DFT results

* L12 Fe3Pt (Pm-3m): PBEsol lattice parameter along the a axis 3.689 Å, density ρ 11.99 g cm⁻³, ⟨dNN⟩ 2.609 Å, separation of the closest pair of atoms 2.609 Å; vs lab value: a = 3.727 Å
* wurtzite boron phosphide(10-10) slab, 13.8 Å thin film: rSCAN (remark: doubtful: it includes the strain energy of another functional's geometry) E_surf 1.61 J/m²
* dhcp aluminum(0001) slab, 6.9 Å thin film: EAM (force field) E_surf 0.85 J/m²; vs lab value: Al (fcc, Fm-3m): mean surface energy = 1.169 J/m² (polycrystal, ultrasonic measurement)
* ordered GaP0.2As0.8 (#160): LAK calculated energy gap 1.59 eV; vs lab value: GaP0.2As0.8 (alloy, F-43m): band gap = 1.65 eV (300 K, direct, electroreflectance)
* BaSnS2 (#14): HSE06@PBE calculated energy gap 2.33 eV; vs lab value: band gap = 2.4 eV (monoclinic)
* AgAl3, (010) film, about 12 Å thick ({110} on the underlying cubic axes): PBE electron work function 4.21 eV
* Th3B2C3(110) slab (#10), 13.0 Å thin film: r2SCAN electron work function 2.64 eV
* germania, thin (001)-oriented layer, approx. thickness 9 Å, Se instead of the outermost O: HSE06 electron affinity χ 4.74 eV
* ordered W0.5Mo0.5N (#44), neutral W_Mo, supercell size: 32 atoms: PBE average outward displacement of the defect's nearest neighbors -0.029 Å, largest atomic shift in the host crystal 0.032 Å
* ordered Cd0.5Mg0.5S0.5Se0.5(11-20) slab (#160), 4.2 Å thin film: HSE06@PBE calculated energy gap 3.50 eV
* magnesium germanium nitride (#156), neutral V_Mg, supercell size: 36 atoms: HSE06@PBE (remark: doubtful) total magnetization of the cell 2 μ_B
* baddeleyite-type TiO2 (P21/c), (010) surface, 4.9 Å film: PBEsol electron affinity χ 3.81 eV; vs lab value: TiO2 (phase not stated): electron affinity = 4.2 eV (approximate, solar cell photoanode)